Calculated properties

Formula & Space group & System & Functional & Remark & Result & observed \\
\hline
H$_3$RhSr & Pm$\bar{3}$m & - & r2SCAN & - & line resistivity at 8 nm linewidth and 300 K (square cross-section, r2SCAN) 5.0 uOhm cm & - \\
GaTa$_2$V$_3$ & P6$_3$/mmc & - & r2SCAN & - & formation energy -0.2 eV atom⁻¹ & - \\
F$_3$FeK & Cmmm & - & r2SCAN+U & - & mean atomic volume 14 A^3/atom & F3FeK (Pm-3m): volume = 13.98 Å³/atom (diffraction) \\
BBeHf & P$\bar{6}$m2 & - & r2SCAN+rVV10 & - & decomposition energy ΔE$_d$ (compound minus competing phases) -2 meV per atom; D(E$_F$) 0.30 per eV per atom & - \\
Th2SbAs & R-3m & - & PBEsol & - & formation energy -1.1 eV atom⁻¹ & - \\
NbS$_4$Ta & P$\bar{6}$m2 & - & r2SCAN+rVV10 & the magnetic order is undecided & unsigned degree of spin polarisation at E$_F$ 18 % & - \\
NSr$_2$Tl & Cmcm & wavelength: 633, thickness: 10 & r2SCAN & - & smallest principal value of ħω_p 0.82 eV; spectral reflectance at 633 nm 43 %; localized surface plasmon resonance quality factor −ε$_1$/ε$_2$ at 633 nm 0.00; CIE 1976 lightness (L*) 66; a* 9; b* value -4 & - \\
Ba$_2$CaF$_6$ & P$\bar{3}$m1 & - & r2SCAN & - & formation energy -4.2 eV atom⁻¹ & - \\
Ag$_6$NaTe$_4$ & I4/mmm & - & r2SCAN+rVV10 & - & formation energy -0.2 eV atom⁻¹ & - \\
H$_8$Rh$_2$Ru & P4/mmm & - & r2SCAN with the coupling to phonons & - & r2SCAN Sommerfeld coefficient 2.21 mJ/(mol K²) & - \\
Ba$_9$Ca$_3$La$_4$Sb$_{12}$ & R3 & - & r2SCAN+rVV10 & - & computed E$_{gap}$ 0.8 eV & - \\
PdBiSb & I4/mmm & - & LDA & - & net spin moment 0.0 μ_B/atom & - \\
K2NiP2 & Cmcm & - & r2SCAN & - & ion-clamped dielectric constant 7.27; lowest optical phonon frequency 83 cm-1; max. Gamma-point phonon frequency (incl. LO/TO splitting) 503 cm-1; highest principal index of refraction 3.27; ⟨Z*⟩(Ni) -0.45 e & - \\
Zr3SiO8 & I-42m & - & r2SCAN & without LO-TO splitting & highest Γ-point phonon frequency 847 cm-1 & - \\
BiRhS & P2$_1$3 & - & r2SCAN+D4 & - & mean atomic volume 19 A^3/atom & - \\
C$_2$Cl$_2$Hf$_4$In$_3$ & P$\bar{3}$m1 & - & r2SCAN+rVV10 & - & formation energy -1.1 eV atom⁻¹ & - \\